DFT results

r2SCAN run on ScZrN2 (R-3m), (11-20) surface, 11.2 Å film finished: E_surf = 2.98 J m-2
BEEF-vdW run on PtNi3Al4 (I4/mmm) finished: electronic density of states near the Fermi level (within about 0.2 eV) = 0.410 states/eV per atom
BEEF-vdW run on Ga₃P₂As (C2/m, #12) finished: computed largest gap near E_F = 0.672 eV, computed HOMO-LUMO gap = 0.672 eV
HISS run on CoPtF6 (R-3) finished: maximum site-projected spin moment = 2.733 μ_B
HSE06 run on MgGeSbAs (I2₁2₁2₁, #24) finished: crystallographic density D_x = 4.389 g/cm^3, average nearest-neighbor distance ⟨d_NN⟩ = 2.552 Å, unit-cell edge length a = 6.106 Å, lattice constant b = 6.246 Å, c lattice constant = 11.65 Å, mean separation ⟨d⟩ between arsenic and its 4 closest neighbors = 2.559 Å
PBEsol run on Ta₅Ga₃, (100) thin film, about 10 Å thick finished: unit-cell edge length a = 5.062 Å, lattice constant b = 10.16 Å, average nearest-neighbor distance ⟨d_NN⟩ = 2.627 Å, distance between the outermost atomic planes = 9.014 Å
rev-vdW-DF2 run on Pt2CuAl (P4/mmm), Ag substituting for Al, 1 in 8 finished: electronic density of states near the Fermi level (within about 0.4 eV) = 0.269 states/eV per atom
r2SCAN run on Nb₄MoGe₃ (I4/mcm, #140), (101) surface, 4.5 Å film finished: work function φ = 4.40 eV
LDA run on PtTe₂ (P6₃mc, #186), freestanding sheet, 2 layers finished: electronic density of states near the Fermi level (within about 0.2 eV) = 0.343 states/eV per atom
HSE06 run on Ba₂NiCu (R3m, #160) finished: electronic density of states near the Fermi level (within about 0.2 eV) = 0.832 states/eV per atom, ⟨v_F⟩ = 3.619 10⁵ m/s
r2SCAN run on CaYCuSTe₂ (Cmcm, #63) finished: unit-cell edge length a = 4.143 Å, lattice constant b = 14.00 Å, c lattice constant = 10.44 Å
PBEsol run on Ag₂H₂F₅ (Immm, #71) finished: lowest optical-branch frequency at the BZ center (negative for an imaginary mode) = -35.08 1/cm
WC run on beta′-MoO₃ (remark: doubtful: it includes the strain energy of another functional's geometry) finished: formation energy per atom = -1.98 eV/atom; vs measured: MoO3 (Pnma): formation enthalpy -745.3 kJ/mol (298 K, Kubaschewski thermochemical tables)
r2SCAN run on SnGe2 (I41/amd), In substituting for Sn, 1 in 10 finished: substitution energy = 0.23 eV
HSE06 run on AcOH (R3̄m, #166), (101̄0) surface, 6.0 Å film finished: electron affinity χ = 1.86 eV
PBEsol run on Fe₁₃Co₃ (P4/mmm, #123) finished: electronic density of states near the Fermi level (within about 0.4 eV) = 0.800 states/eV per atom, spin polarization near the Fermi level = 16.20 %, maximum site-projected spin moment = 2.496 μ_B
WC run on Rb2MgHF3, (100) film, about 10 Å thick ({100} on the underlying tetragonal axes), with K for the outermost Rb finished: E_vac − E_VBM = 4.67 eV
GAM run on Sn5Ge9Si2 (Cm), neutral Sn vacancy (site 2 of 5), 48-atom cell, from the pure elements (remark: doubtful: it includes the strain energy of another functional's geometry) finished: defect formation energy = -1.10 eV
r2SCAN+rVV10 run on NiAuCu2Zn4 (R-3m), neutral Zn vacancy (next to 3 Au, 4 Cu, 1 Ni and 6 Zn), 32-atom cell, from the pure elements finished: defect formation energy = 1.11 eV
AM05 run on Cd₂Hg₂Se₃Te (P1, #1), bismuth at the mercury position (next to 2 Se and 2 Te), 1 in 8 (remark: doubtful: it includes the strain energy of another functional's geometry) finished: substitution energy = 0.96 eV
HISS run on Ti₃Pt₂NiSi₃ (Imm2, #44), (010) surface, 12.2 Å film finished: computed E_gap = 0.69 eV
r2SCAN run on HfSnPt₂Se₈ (C2/m, #12) finished: electronic density of states near the Fermi level (within about 0.4 eV) = 0.184 states/eV per atom
vdW-DF-cx run on InGaWO₆ (P4̄2₁m, #113), (100) surface, 9.4 Å film (remark: doubtful: it includes the strain energy of another functional's geometry) finished: E_surf = 1.15 J m-2
PBEsol run on Y₅GeTe₄ (I4/m, #87), (001) surface, 6.0 Å film finished: electronic density of states near the Fermi level (within about 0.2 eV) = 0.548 states/eV per atom
PBEsol run on Sc₆Si₂C (Fm3̄m, #225) finished: lowest optical-branch frequency at the BZ center (negative for an imaginary mode) = 95.07 1/cm
r2SCAN+D4 run on K₂MgC₂O₆ (R3̄m, #166), silver at the magnesium position, 1 in 4 (remark: doubtful: the moment doesn't fit the electron count, so bands are partly filled on this k-mesh) finished: total spin magnetic moment of the cell = 0.778 μ_B, maximum site-projected spin moment = 0.369 μ_B
r2SCAN run on InGa₆AlN₈ (P4̄m2, #115), neutral aluminum-on-gallium antisite (site 1 of 2), 32-atom cell finished: computed largest gap near E_F = 2.014 eV, computed HOMO-LUMO gap = 2.014 eV
r2SCAN run on Ag₂S (P2₁2₁2₁, #19), (001) surface, 7.1 Å film finished: average nearest-neighbor distance ⟨d_NN⟩ = 2.435 Å, height difference between the highest and lowest nuclei in the film = 6.259 Å, shortest nearest-neighbor distance = 2.401 Å
rev-vdW-DF2 run on HfTi5V2N4 (Pm), neutral N interstitial, 36-atom cell, from the pure elements (remark: doubtful: it includes the strain energy of another functional's geometry) finished: defect formation energy = -3.04 eV
HSE12 run on Ni₂Au₃CuSn₆ (P3̄1m, #162), (112̄0) surface, 7.2 Å film finished: electronic density of states near the Fermi level (within about 0.2 eV) = 0.383 states/eV per atom
HSE12 run on CsNa2CuS2 (I4/mmm), (100) surface, 4.9 Å film finished: E_vac − E_VBM = 4.18 eV
r2SCAN run on SrRhBi (P2₁/m, #11), (010) surface, 11.3 Å film finished: electronic density of states near the Fermi level (within about 0.2 eV) = 0.593 states/eV per atom